DFT results

Q: What does r2SCAN give for wurtz-stannite FeCu$_2$SiS$_4$?
A: The highest magnetic moment on any atom is 3.22 μB, the spontaneous magnetization is 0.00 T and the energy by which FM order is favored over the best competing order is -7 meV per magnetic atom.
Experimentally, FeCu2SiS4 (Pmn21) has an ordered moment of 2.9 μB (for Fe, give or take 0.1, at 2 K, by neutron diffraction, on a powder).